DFT results

formula & symmetry & system & functional & remark & result & measured \\
\hline
Co$_{2}$MnPb$_{2}$Ru & P$\bar{3}$m1 & +0.75% [1$\bar{1}$00] uniaxial strain & DFT (PBE) & - & lattice constant a 4.432 Å; lattice constant c 5.657 Å; density 11.93 g/cm³; mean distance to the nearest neighbour 2.677 Å; shortest distance from Pb to its first shell of neighbours 2.635 Å; longest distance from Pb to its first shell of neighbours 3.067 Å & - \\
CoNiPd & P$\bar{6}$m2 & - & MACE-MPA-0 (machine-learned potential) & - & energy of formation 0.11 eV/atom & - \\
Y2ScInN4 & R3m & +2.4% biaxial strain in the (11-20) plane, other dimensions held & PET-MAD-S 1.6+D3(BJ) (machine-learned potential) & - & energy relative to the unstrained cell 19.26 meV/atom; mean in-plane stress, positive in tension 9.265 GPa & - \\
O$_{6}$PbSrZr$_{2}$ & P4/mmm & - & DFT (PBE) & - & energy of formation -2.87 eV/atom & - \\
InLi$_{2}$Pd & F$\bar{4}$3m & +0.75% [111] uniaxial strain & DFT (PBEsol) & - & density of states within about 0.2 eV of the Fermi level 0.369 states/eV per atom; mean Fermi velocity 8.868 10⁵ m/s; energy relative to the unstrained cell 0.207 meV/atom; uniaxial stress, positive in tension 0.742 GPa & - \\
Ge2InSb3Te4Se4 & Cm & - & DFT (PBE) & doubtful: it includes the strain energy of another functional's geometry & energy of formation -0.08 eV/atom & - \\
InGaPAs & P3m1 & +3.6% shear strain between [1-100] and [11-20] & DFT (PBE) & - & mean distance to the nearest neighbour 2.499 Å; shortest distance from P to its first shell of neighbours 2.462 Å; longest distance from P to its first shell of neighbours 2.583 Å & - \\
ordered Sn$_{0.5}$Si$_{1.5}$GeC & Pm & -1.6% equibiaxial strain in (010) & SevenNet-0 (machine-learned potential) & - & volume 16.3 Å³/atom & - \\
Br$_{2}$Mg & R$\bar{3}$m & - & HSE06@PBE & - & computed band gap 5.58 eV & Br2Mg (P-3m1): band gap 8.2 eV \\
ice VIII (H$_{2}$O) & - & - & PBE+D3 & - & computed smallest direct gap 5.653 eV & H2O (ice, P63/mmc): optical gap 7.4 eV (ultraviolet absorption edge) \\
AlB$_{5}$N$_{6}$ & Amm2 & - & PBE+D3(BJ) & - & volume 9.8 Å³/atom & - \\
WGeSi & I4mm & at 3 GPa & r2SCAN+SOC & - & density of states within about 0.2 eV of the Fermi level 0.095 states/eV per atom & - \\
ordered Ba$_{0.5}$Sr$_{0.5}$TiO$_{3}$ & Amm2 & +1.5% [001] uniaxial strain & r2SCAN meta-GGA & - & computed band gap 2.37 eV & Ba0.5Sr0.5TiO3 (alloy, Pm-3m): optical gap 3.05 eV (film, spin-coated at 5500 rpm on Si, annealed at 850 C, Tauc plot from reflectance) \\
Fe$_{3}$Ni$_{5}$Zn$_{2}$ & P4/mmm & - & PET-OMat-S (machine-learned potential) & - & shear modulus (Hill average) 73.63 GPa; Young's modulus (Hill average) 191.7 GPa; elastic constant C11 265.7 GPa; elastic constant C12 69.06 GPa; elastic constant C13 140.3 GPa; elastic constant C33 226.3 GPa & - \\
YAgSTe & Pmm2 & +1% biaxial strain in the (001) plane & r2SCAN meta-GGA & - & hole mass (harmonic mean over directions) 0.656 m_e; energy relative to the unstrained cell 1.477 meV/atom; mean in-plane stress, positive in tension 0.938 GPa & - \\
ordered Sn$_{0.5}$Si$_{2.5}$Ge$_{2}$C & Pm & -1.5% equibiaxial strain in (001) & DFT (PBEsol) & - & longest distance from Si to its first shell of neighbours 2.502 Å; strain normal to the (001) plane 1.134 % & - \\
Al$_{2}$N$_{7}$Sc$_{2}$Y$_{3}$ & R3m & -1% equibiaxial strain in (0001) & DFT (PBE) & - & strain normal to the (0001) plane 0.433 % & - \\
ordered ZnSe$_{0.5}$Te$_{0.5}$ & P3m1 & - & PET-OMat-S (machine-learned potential) & - & volume 26.6 Å³/atom & - \\
dhcp Pd & - & +2% equibiaxial strain in (0001) & DFT (PBE) & - & lowest optical phonon at the zone centre (negative if imaginary) 56.82 cm⁻¹ & - \\
ordered Sn$_{0.25}$Ge$_{0.5}$Si$_{0.25}$O$_{2}$ & Imm2 & at p = 4 GPa & r2SCAN meta-GGA & - & lattice constant a 6.200 Å; lattice constant b 6.314 Å; lattice constant c 5.818 Å; density 6.125 g/cm³; mean distance to the nearest neighbour 1.835 Å & - \\
Fe$_{2}$LaO$_{6}$Pb & R32 & - & DFT (PBEsol) & - & energy of formation -1.87 eV/atom & - \\
Pt7NiGe3Si5 & Pm & -2.4% biaxial strain in the (001) plane & DFT (PBEsol) & - & volume 14.8 Å³/atom & - \\
TiGeN2O & Cc & - & DFT (PBE) & - & hole mass (harmonic mean over directions) 1.987 m_e & - \\
MgO$_{3}$Zn$_{2}$ & P3m1 & - & DFT (PBE) & - & mean electron mass 0.21 m_e & - \\
wurtzite BeO & P6$_{3}$mc & +0.8% [0001] uniaxial strain & DFT (PBEsol) & - & volume 6.9 Å³/atom & unstrained BeO (P63mc): volume 6.90 Å³/atom (diffraction) \\
ordered In$_{0.2}$Ga$_{0.8}$P$_{0.4}$Sb$_{0.6}$ & R3m & +1.5% equibiaxial strain in (0001) & PET-OMat-S (machine-learned potential) & - & energy relative to the unstrained cell 4.410 meV/atom; mean in-plane stress, positive in tension 1.650 GPa & - \\
CoCu$_{2}$Ni & Pmm2 & - & MACE-MPA-0 (machine-learned potential) & - & energy of formation 0.04 eV/atom & - \\
CsORb & F$\bar{4}$3m & -1.5% equibiaxial strain in (001) & HSE06@PBE & - & computed band gap 3.17 eV & - \\
BiNbO$_{4}$ & Cmmm & - & HSEsol & - & computed band gap 2.20 eV & BiNbO4 (Pnna): optical gap 3.08 eV (at an unstated temperature, by diffuse reflectance, on a polycrystal) \\
Ba2PbSnO6 & P4/mmm & - & MACE-MPA-0 (machine-learned potential) & - & lowest optical phonon at the zone centre (negative if imaginary) 69.21 cm⁻¹ & - \\
Ge2Si & I-4m2 & +1% biaxial strain in the (110) plane & r2SCAN meta-GGA & without LO-TO splitting & top optical phonon 402 cm-1 & - \\
BaMnSb$_{2}$ & I4/mmm & -0.75% [001] uniaxial strain & DFT (PBEsol) & - & computed band gap 0.00 eV & - \\